First-principles data

RhInNa2Cl6 (R3), with the lattice vectors of Na2LiRhCl6; DD-r2SCANH; calculated bandgap 4.2 eV
RuWTa2 (F-43m); AM05; calculated bandgap 0.0 eV
RuOsCaO6 (P312); hybrid DFT (HSE06) (remark: doubtful); calculated bandgap 1.4 eV
NbSc2LiO6 (R3); hybrid DFT (HSE06); calculated bandgap 5.4 eV
SnPtS4 (Imma); DFT (r2SCAN); calculated bandgap 0.9 eV
GaPd2La (R-3m); DFT (r2SCAN); calculated bandgap 0.0 eV
InZnAsTe (R3m); hybrid DFT (HSE06); calculated bandgap 0.9 eV
chalcopyrite MgSiP2 (I-42d), +0.75% [100]/[001] shear strain; DSH; calculated bandgap 2.2 eV; vs experiment: unstrained MgSiP2 (I-42d): band gap = 2.2 eV